Relaxed structures from a DFT study of 2H-MoS2 (P63/mmc) with V on 3.12% of the Mo sites (5.8×10²⁰ cm⁻³); bulk layered crystal, periodic array of neutral dopants, at the undoped r2SCAN+rVV10 lattice

They can include metastable forms, forms that only their symmetry keeps from distorting, and reference structures, such as a clean host or a free molecule. Many lattices were held, and may come from another functional.

A doped cell (31 Mo, 64 S and 1 V atoms), relaxed in r2SCAN+rVV10 on the undoped crystal's lattice:
96
Lattice="0 0 -12.4361 6.3464 -10.9923 0 -6.3464 -10.9923 0" pbc="T T T"
S 0 -18.363 -10.851
S -1.584 -15.574 -10.883
S 1.584 -15.574 -10.883
S -3.173 -12.821 -10.883
S 0 -12.824 -10.883
S 3.173 -12.821 -10.883
S -4.796 -10.055 -10.851
S -1.59 -10.078 -10.883
S 1.59 -10.078 -10.883
S 4.796 -10.055 -10.851
S -3.176 -7.33 -10.882
S 0 -7.33 -10.881
S 3.176 -7.33 -10.882
S -1.588 -4.579 -10.881
S 1.588 -4.579 -10.881
S 0 -1.829 -10.882
V 0 -20.153 -9.327
Mo -1.587 -17.404 -9.327
Mo 1.587 -17.404 -9.327
Mo -3.17 -14.655 -9.327
Mo 0 -14.656 -9.327
Mo 3.17 -14.655 -9.327
Mo -4.76 -11.909 -9.327
Mo -1.587 -11.908 -9.327
Mo 1.587 -11.908 -9.327
Mo 4.76 -11.909 -9.327
Mo -3.173 -9.16 -9.327
Mo 0 -9.164 -9.327
Mo 3.173 -9.16 -9.327
Mo -1.589 -6.413 -9.327
Mo 1.589 -6.413 -9.327
Mo 0 -3.662 -9.327
S 0 -18.363 -7.803
S -1.584 -15.574 -7.771
S 1.584 -15.574 -7.771
S -3.173 -12.821 -7.771
S 0 -12.824 -7.772
S 3.173 -12.821 -7.771
S -4.796 -10.055 -7.803
S -1.59 -10.078 -7.771
S 1.59 -10.078 -7.771
S 4.796 -10.055 -7.803
S -3.176 -7.33 -7.772
S 0 -7.33 -7.773
S 3.176 -7.33 -7.772
S -1.588 -4.579 -7.773
S 1.588 -4.579 -7.773
S 0 -1.829 -7.772
S 0 -20.153 -4.667
S -1.586 -17.405 -4.667
S 1.586 -17.405 -4.667
S -3.173 -14.656 -4.667
S 0 -14.657 -4.666
S 3.173 -14.656 -4.667
S -4.76 -11.907 -4.667
S -1.587 -11.908 -4.666
S 1.587 -11.908 -4.666
S 4.76 -11.907 -4.667
S -3.174 -9.161 -4.667
S 0 -9.16 -4.667
S 3.174 -9.161 -4.667
S -1.587 -6.412 -4.666
S 1.587 -6.412 -4.666
S 0 -3.664 -4.666
Mo 0 -18.321 -3.109
Mo -1.587 -15.573 -3.109
Mo 1.587 -15.573 -3.109
Mo -3.174 -12.824 -3.109
Mo 0 -12.824 -3.109
Mo 3.174 -12.824 -3.109
Mo -4.76 -10.076 -3.109
Mo -1.587 -10.076 -3.109
Mo 1.587 -10.076 -3.109
Mo 4.76 -10.076 -3.109
Mo -3.174 -7.329 -3.109
Mo 0 -7.328 -3.109
Mo 3.174 -7.329 -3.109
Mo -1.587 -4.58 -3.109
Mo 1.587 -4.58 -3.109
Mo 0 -1.831 -3.109
S 0 -20.153 -1.551
S -1.586 -17.405 -1.551
S 1.586 -17.405 -1.551
S -3.173 -14.656 -1.552
S 0 -14.657 -1.552
S 3.173 -14.656 -1.552
S -4.76 -11.907 -1.551
S -1.587 -11.908 -1.552
S 1.587 -11.908 -1.552
S 4.76 -11.907 -1.551
S -3.174 -9.161 -1.551
S 0 -9.16 -1.552
S 3.174 -9.161 -1.551
S -1.587 -6.412 -1.552
S 1.587 -6.412 -1.552
S 0 -3.664 -1.552
